Computed values

Task: estimate the HSE06@PBE result for the (0001) α-quartz SiO2 surface in P3_221 (18.4 Å film).
Answer: calculated band gap 5.5 eV
In the lab, bulk SiO2 (quartz, P3121) shows a band gap of 9.0 eV (approximate).

Task: estimate the DFT-PBE result for the (11-20) SrCaSTe surface in R3m (6.6 Å film).
Answer: calculated band gap 1.3 eV

Task: estimate the PBE0 result for YCl3 in P6_3/m.
Answer: calculated band gap 6.2 eV

Q: What does HSE06@PBE give for ordered Na0.5Li0.5H in P4/mmm?
A: The calculated band gap is 4.7 eV.

Task: estimate the DFT-PBEsol result for Na3Ba3Bi2P in P-6.
Answer: calculated band gap 0.5 eV

Q: What does DFT-PBE give for zinc-blende HgSe in F-43m?
A: The calculated band gap is 0.0 eV.
In the lab, HgSe (F-43m) shows a band gap of 0.0 eV (zero-gap material).

Task: estimate the optB88-vdW result for MgSb2 in P21/m.
Answer: calculated band gap 0.0 eV

Task: estimate the DFT-PBEsol result for the (11-20) Pb4SnTe5 surface in R-3m (4.5 Å film).
Answer: calculated band gap 0.9 eV
As measured, Pb0.8Sn0.2Te (alloy, Fm-3m) has a band gap of 0.21 eV (300 K, p-type, electrolyte contact, near-surface region, capacitance-voltage extrapolation).

Task: estimate the DFT-PBEsol result for a (001)-cut slab of TiSi2 (about 8 Å thick).
Answer: calculated band gap 0.0 eV

Task: estimate the DFT-PBEsol result for the (11-20) TiW2 surface in P-3m1 (11.1 Å film).
Answer: calculated band gap 0.0 eV

Q: What does HSE06@PBE give for MgZnSnO4 in Imma?
A: The calculated band gap is 2.6 eV.

Task: estimate the DFT-PBEsol result for ordered Mg0.5Zn0.5O in P4/mmm.
Answer: calculated band gap 1.5 eV
Experiment gives Mg0.5Zn0.5O (alloy) a band gap of 4.5 eV (film, metastable solid solution).

Q: What does HSE06@PBE give for the (11-20) HCdOCl surface in P6_3mc (7.3 Å film)?
A: The calculated band gap is 4.6 eV.

Task: estimate the DFT (r2SCAN) result for Cs3Mg3BrCl8 in Cm.
Answer: calculated band gap 5.5 eV

Task: estimate the DFT-PBE result for the (11-20) surface of NaBiS2 in R-3m (4.1 Å film).
Answer: calculated band gap 2.3 eV
When NaBiS2 (alloy, Fm-3m) is measured, the band gap is 1.4 eV (nanostructure, optical absorption).

Q: What does HSE06@PBE give for MgGeO3 in C2/m?
A: The calculated band gap is 4.0 eV.
In the lab, MgGeO3 (Pbca) shows an optical gap of 5.68 eV (polycrystal, 295 K, diffuse reflectance).

Q: What does DFT-PBEsol give for a sheet of InGa5Te5Se?
A: The calculated band gap is 1.2 eV.

Q: What does HSE06@PBE give for the (100) ordered AgI0.5Br0.5 surface in P4/nmm (6.4 Å film)?
A: The calculated band gap is 1.5 eV.

Task: estimate the DFT (LDA) result for the (11-20) surface of TaP in P-6m2 (8.2 Å film).
Answer: calculated band gap 0.0 eV
In the lab, bulk TaP (I41md) shows a band gap of 0 eV (metallic, no gap).

Task: estimate the hybrid DFT (HSE06) result for the (11-20) surface of YAl3N4 in P3m1 (8.2 Å film).
Answer: calculated band gap 3.1 eV

Task: estimate the GLLB-SC result for the (100) surface of beta-GaAlO3 in C2/m (6.0 Å film).
Answer: calculated band gap 5.9 eV
Experiment gives GaAlO3 (alloy, R-3c) a band gap of 6.45 eV (film, XPS energy-loss onset).

Task: estimate the hybrid DFT (HSE06) result for InGaS3 in R3c.
Answer: calculated band gap 1.6 eV
Experimentally, InGaS3 (P61) has a band gap of 2.73 eV (imaging spectroscopic ellipsometry).

Task: estimate the HSE06@PBE result for InGa2P2As in Imm2.
Answer: calculated band gap 1.5 eV

Task: estimate the PBE+D4 result for InP.
Answer: calculated band gap 0.6 eV
Experimentally, it has a band gap of 1.35 eV (cubic (-43m)).

Q: What does PBE+D3(BJ) give for Li2AlGaI8 in I-42m?
A: The calculated band gap is 0.0 eV.

Q: What does rSCAN give for W3Ge2Si4 in C2/m?
A: The calculated band gap is 0.0 eV.

Q: What does DFT-PBEsol give for the (001) ordered Ge0.5Si0.5O2 surface in P2_1 (14.1 Å film)?
A: The calculated band gap is 2.9 eV.

Task: estimate the DFT (LDA) result for MoWO4Cl4 in Pm.
Answer: calculated band gap 1.8 eV

Task: estimate the DFT-PBEsol result for the (001) TiSi2-type TiGe2 surface (4.4 Å film).
Answer: calculated band gap 0.0 eV
When bulk TiGe2 (Fddd) is measured, the band gap is 0 eV (metallic, no gap).

Task: estimate the DFT-PBE result for the (10-10) MnNbC2 surface in P6_3/mmc (7.3 Å film) (remark: doubtful).
Answer: calculated band gap 0.0 eV

Q: What does DFT-PBE give for the (001) WTiO4 surface in P2_1/c (9.8 Å film)?
A: The calculated band gap is 0.2 eV.

Q: What does HSEsol give for ordered Sn0.3Ge0.4Si0.3 in Cm (remark: doubtful: the step to a band edge, which was taken from another method's bands, may not hold here)?
A: The calculated band gap is 0.0 eV.